Computed values

SrHg [Pm-3m, no. 221] was studied in PBE+D3, where its E_f equals -0.52 eV atom⁻¹.
A sheet of ScSbTe3 was studied in DFT (PBEsol) (remark: doubtful), where its ionization potential equals 4.53 eV.
KCrS2 [R-3m] (-2.4% biaxial strain in the (0001) plane) was studied in DFT (PBEsol), where its magnetic moment equals 0.75 Bohr magnetons per atom.
Within DFT (PBEsol), SiGe [Pmma] (+3% biaxial strain in the (010) plane, other dimensions held) is found to have an E_strain of 22.91 meV per atom and an average in-plane stress (tensile positive) of 5.295 GPa.
ordered Mg0.25Zn0.75O [Amm2, no. 38] was studied in LDA (VWN), where its calculated E_gap equals 1.21 eV. As measured, Mg0.25Zn0.75O (alloy, P63mc) has a band gap of 3.83 eV (film, optical absorption).
Ti2SnGeO8 [Cmm2] was studied in DFT-LDA, where its hole conductivity effective mass (directional harmonic mean) equals 1.622 m_e.
Within r2SCAN meta-GGA, ordered GaP0.5As0.5 [P3m1, no. 156] is found to have a lattice parameter a of 3.930 Å, a lattice constant c of 19.25 Å, a ρ_calc of 4.748 g/cm³, a mean distance to the closest neighbouring atom of 2.386 Å, a distance from gallium to the closest atom in its first coordination shell of 2.357 Å and a maximum first-shell Ga–neighbour separation r_max of 2.451 Å.
Within DFT (PBE), FeNi4 [C2/m, no. 12] (ε_[100] = +1.6%, uniaxial) is found to have a cell volume per atom of 11.1 Å³/atom.
Within HSE06 hybrid DFT, ordered CdS0.25Se0.25Te0.5 [Pm, no. 6] is found to have a calculated min. direct gap of 1.034 eV.
zinc blende ZnS ((001) plane strained biaxially by +3%) was studied in DFT (PBE), where its cell volume per atom equals 20.7 Å³/atom. When unstrained ZnS (F-43m) is measured, the volume is 19.09 Å³/atom (diffraction).
AgAlTe2 [I-42d, no. 122] ((001) plane strained biaxially by +1.5%) was studied in DFT (PBE) (remark: doubtful), where its average high-frequency dielectric constant equals 8.829 and its n∞ (orientational average) equals 2.971.
Within DFT-LDA, Bi2MnAlO6 [I4/m, no. 87] is found to have a ρ_calc of 9.125 g/cm³, a mean distance to the closest neighbouring atom of 1.999 Å, a lattice parameter a of 5.207 Å, a lattice constant c of 7.998 Å and a mean bond length between the Mn site and its 6 nearest neighbours of 1.965 Å.
RuCoSi4 [R-3m] was studied in MACE-MPA-0 (machine-learned potential) (remark: doubtful: it relaxed to a cell whose proportions differ from the given one's by over 8%), where its lowest optical-branch frequency at the BZ center (negative for an imaginary mode) equals 85.96 cm-1.
Within MACE-MPA-0 (machine-learned potential), PdNi2ZnSb4 [P2/m, no. 10] ((100) biaxial strain, ε∥ = +3%, ε⊥ = 0) is found to have an E_strain of 20.29 meV per atom and an average in-plane stress (tensile positive) of 5.004 GPa.
Within r2SCAN meta-GGA, Fe2Co3Ag3 [P4mm, no. 99] is found to have an average DOS within approximately ±0.2 eV of the Fermi level of 0.616 states/eV per atom, a spin polarisation near the Fermi level of -63.68 % and a highest spin moment of any atom of 3.155 μB.
Within DFT (PBE), LaPb2TaO6 [C2/m] (-3% biaxial strain in the (001) plane) is found to have a hole conductivity effective mass (directional harmonic mean) of 0.838 m_e.
Within LDA+U, CaPbC2O6 [R-3] is found to have an electron effective mass m* of 1.14 m_e.
AgZn [R-3m, no. 166] was studied in DFT (PBEsol), where its E_f equals -0.04 eV atom⁻¹. When AgZn (phase not stated) is measured, the formation enthalpy is -14.2 kJ/mol (298 K).
CdZnO2 [Cm] was studied in DFT (PBEsol), where its lattice parameter a equals 5.854 Å, its b-axis length equals 3.379 Å, its lattice constant c equals 5.637 Å, its ρ_calc equals 6.249 g/cm³ and its mean distance to the closest neighbouring atom equals 2.018 Å.
Mg5ZnSe6 [Cmmm, no. 65] was studied in DFT (PBEsol) (remark: doubtful), where its electron effective mass m* equals 0.18 m_e.
Within HSE06@PBE, wurtzite AlAs [P63mc, no. 186] is found to have a calculated min. direct gap of 2.560 eV. As measured, AlAs (F-43m) has a smallest direct gap of 3.02 eV (298 K, at zone centre).
Within PBE+D3(BJ), WSTe [P-6m2, no. 187] ((0001) plane strained biaxially by -2.4%) (remark: without LO-TO splitting) is found to have a maximum zone-center phonon frequency (no LO-TO splitting) of 417 cm-1.
Within PBE+D3(BJ), AlB7Sb8 [P-6m2, no. 187] is found to have an E_f of 0.92 eV atom⁻¹.
Within optB88-vdW, Ta3V2N5 [Amm2, no. 38] is found to have an average DOS within approximately ±0.2 eV of the Fermi level of 0.102 states/eV per atom.
Within DFT (PBE), Pb4SnSe5 [I4/mmm, no. 139] ((001) plane strained biaxially by +2.4%) is found to have an E_strain of 12.40 meV per atom and an average in-plane stress (tensile positive) of 2.584 GPa.
ordered MgGe0.5Sn0.5N2 [Pc, no. 7] was studied in PBE+D3(BJ), where its hole conductivity effective mass (directional harmonic mean) equals 0.523 m_e.
Na2MnFeF6 [C2/m] was studied in CHGNet 0.3.0 (machine-learned potential) (remark: not the ground state), where its Voigt–Reuss–Hill shear modulus equals 15.01 GPa, its Young's modulus (Voigt–Reuss–Hill average) equals 40.44 GPa, its Poisson's ratio (Voigt–Reuss–Hill average) equals 0.347, its longitudinal sound speed in the polycrystalline material equals 4.249 km/s, its transverse acoustic velocity vT in polycrystalline form equals 2.055 km/s and its elastic Debye temperature θD equals 295.1 K.
ZnSnO3 [C2/m, no. 12] ((100) plane strained biaxially by -0.8%) was studied in PET-OMat-S (machine-learned potential), where its E_strain equals 0.954 meV per atom and its average in-plane stress (tensile positive) equals -1.464 GPa.
MnPS3 [C2/m] (+1.6% biaxial strain in the (001) plane) was studied in HSE06 hybrid DFT, where its calculated E_gap equals 2.80 eV. When unstrained MnPS3 (monoclinic, C2/m) is measured, the optical gap is 3.0 eV.
A sheet of ZrPtSe3Te (-2% biaxial strain in its plane) was studied in DFT (PBEsol), where its average DOS within approximately ±0.2 eV of the Fermi level equals 0.296 states/eV per atom, its E_strain equals 7.690 meV per atom and its mean normal membrane stress (tension positive) equals -1.524 N/m.
Within PET-OMAD-S (machine-learned potential), Ag2PbPBr [Cmmm] is found to have an E_f of 0.09 eV atom⁻¹.
Within DFT (PBEsol), HfSi2N4 [R3m, no. 160] ((11-20) biaxial strain, ε∥ = -3%, ε⊥ = 0) is found to have a hole conductivity effective mass (directional harmonic mean) of 0.992 m_e and an average in-plane stress (tensile positive) of -16.35 GPa.